crystal	symmetry	system	functional	computed minimum direct band gap [eV]	measured
ordered Al1.5Ga0.5O3	Pc	+2% [010] uniaxial strain, lateral dimensions fixed	HISS	7.398	Al1.5Ga0.5O3 (alloy, R-3c): band gap = 7.88 eV (film, XPS energy-loss onset)